At the GGA-PBEsol level, a (001)-oriented surface of pseudobrookite-type MgTi2O5 (film 10.0 angstroms in thickness) shows an ionization energy of 6.12 eV.

At the r²SCAN level, a sheet of TiPS3 (R-3) (3 layers) (remark: doubtful: it includes the strain energy of another functional's geometry) shows a cleaving energy of -0.05 J/m².

According to revPBE+D3(BJ), a nanosheet of Janus SnSSe (P3m1, no. 156) (2-layer-thick film) has a calculated band-gap energy of 0.84 eV. When SnSSe (alloy, P-3m1) is measured, the band gap is 1.59 eV (nanostructure, diffuse reflectance).

According to GGA-PBE, SrPbTiSnO6 (R3m) has a direction-averaged optical dielectric constant of 5.962.

At the PET-MAD-S 1.6 (machine-learned potential) level, Hf2Zr2NbC3N2 (Imm2, no. 44) shows a formation energy from the elements of -1.39 eV/atom.

At the PBE+D3(BJ) level, a nanosheet of ordered Hf0.8Ti0.2S2 (C2/m, no. 12) (1-layer slab) shows a formation energy from the elements of -1.53 eV/atom.

According to PBE+D3(BJ), the (001) surface of In (Cmce) (10.1 Å film) (remark: doubtful: it includes the strain energy of another functional's geometry) has a surface energy σ of 0.48 J/m². Experimentally, In (phase not stated) has a mean surface energy of 0.674 J/m² (high temperature, printed temperature unit doubtful).

At the GGA-PBEsol level, Zn3NiTiSiO8 (R3m, no. 160) shows a cell volume per atom of 10.0 A^3/atom.

According to GGA-PBEsol, Co2Si-type Ni2Ge has a near-Fermi-level density of states (DOS, window half-width ≈ 0.4 eV) of 0.495 states/eV per atom.

At the GGA-PBEsol level, a (110)-oriented slab of ZrSiO4 (~9 Å thick, outermost O replaced by S) shows an E_vac − E_CBM of 4.39 eV.

At the GGA-PBEsol level, a substitutional Br impurity at the S site (BrS) in a sheet of tungsten sulfide WS2 (1 out of 24) shows an a-axis length of 3.147 Å, a vertical distance between the top and bottom atoms of 3.445 Å, an average bond length at the dopant site (3 nearest neighbors) of 2.633 Å and a per-atom area change ΔA/A0 of 0.100 %.

At the GGA-PBEsol level, Li3MnO2F2 (Cmmm, no. 65) shows a maximum local spin moment of 3.480 μ_B.

At the r²SCAN level, LiI3O8 (P-4, no. 81) shows a cell volume per atom of 14.8 A^3/atom.

According to HSE, a (110)-oriented surface of zincblende MgTe (film 20.7 angstroms in thickness) has an ionization energy of 6.39 eV.

According to r²SCAN, a substitutional N impurity at the C site (NC) in zincblende SnC (F-43m, no. 216) (doped with 25% nitrogen) has an a-axis length of 5.071 Å, an average bond length at the dopant site (4 nearest neighbors) of 2.205 Å and a relative change in volume per atom of 1.147 %.

At the GGA-PBEsol level, BaCaSn2O6 (Fm-3m) shows a cell volume per atom of 13.5 A^3/atom.